Ac4N3 (R-3m) | r2SCAN+D4 | net magnetic moment μ: 0.00 μ_B/atom
PbAc2I2 (R-3m) | r2SCAN+rVV10 | shear modulus of elasticity: 12 GPa | Young's modulus of elasticity: 29 GPa
GaCoY (Pnma) | r2SCAN meta-GGA | atomic volume: 18.2 Å³/atom
Re2NiSr4O12 (R-3m) | r2SCAN meta-GGA (remark: the magnetic order is undecided) | largest site-resolved magnetic moment: 1.67 μ_B | net magnetization: 0.00 T | lowest energy among non-FM spin configurations, referenced to FM: 0.0 meV per magnetic atom
LiGdTe2 (R-3m), (0001) surface | r2SCAN meta-GGA | valence band maximum below the vacuum level: 4.38 eV
tungsten hexaazide (P-3), (10-10)-oriented surface | r2SCAN+rVV10 | surface energy σ: 0.11 J m-2
2H-tungsten disulphide, (10-12)-oriented surface | r2SCAN+rVV10 | valence band maximum below the vacuum level: 5.29 eV [expt.: WS2 (R3m): ionisation energy 5.74 eV (film, 1 layer)]
ZrGeSi (Cmcm) | r2SCAN meta-GGA | D_calc: 6.06 g/cm³ | E_coh: 5.37 eV/atom | Fermi-level density of states: 0.215 per eV per atom
SmCo4Sn6 (I-42m) | r2SCAN+rVV10 (remark: 4f moments left out) | net magnetic moment μ: 0.17 μ_B/atom
In2V2O7 (Cm) | HSEsol | largest site-resolved magnetic moment: 0.75 μ_B | net magnetization: 0.16 T
W18Si36C (P-4m2), NM calculation | r2SCAN meta-GGA | D_calc: 9.84 g/cm³ | E_coh: 6.00 eV/atom | Fermi-level density of states: 0.144 per eV per atom
HgYCsS3 (Cmcm), (010)-oriented surface, atoms: as cut | HSE06, as a correction to r2SCAN+rVV10 | ionization energy (HSE06): 3.39 eV | electron affinity χ calculated with HSE06: 0.27 eV
Hf5Ge3 (P63/mcm) | r2SCAN meta-GGA | atomic volume: 19.0 Å³/atom
wurtzite ZnO (P63mc), Ni on Zn's site | the study of a defect in HSE06 (with r2SCAN's lattice and size correction) | defect luminescence maximum calculated with HSE06: 0.57 eV | classical energy barrier for nonradiative capture at the defect, calculated with HSE06: 0.08 eV
Hf3Ba4O10 (I4/mmm) | G₀W₀@r2SCAN (with r2SCAN's spin-orbit coupling added) | smallest vertical gap minus band gap by single-shot GW including spin-orbit effects: 0.06 eV
TaP (I41md), (103) surface | r2SCAN meta-GGA | r2SCAN molecular adsorption energy of NH3: -1.28 eV
β-Mn2V2O7 (C2/m) | r2SCAN+U+rVV10 | atomic volume: 12.6 Å³/atom [expt.: volume 12.85 Å³/atom (diffraction)]
chalcopyrite copper indium telluride, (111)-oriented surface | r2SCAN meta-GGA (remark: may be polar) | surface energy σ: 0.43 J m-2
half-Heusler BiNiMg, (110)-oriented surface, NM calculation | r2SCAN meta-GGA | WF: 4.21 eV
praseodymium orthotantalate (P21/c), (100)-oriented surface | r2SCAN meta-GGA | surface energy σ: 0.97 J m-2
Ag4In3Sb(SeO4)8 (C2/m) | r2SCANh | net magnetic moment μ: 0.00 μ_B/atom
Sc2InTe (P63/mmc) | r2SCAN meta-GGA | E_f: -0.80 eV/atom
Ir5VTi6 (Cmmm) | r2SCAN meta-GGA | E_f: -0.86 eV/atom
TlBrF (Pm), (11-1)-oriented surface | r2SCAN+rVV10 | surface energy σ: 0.26 J m-2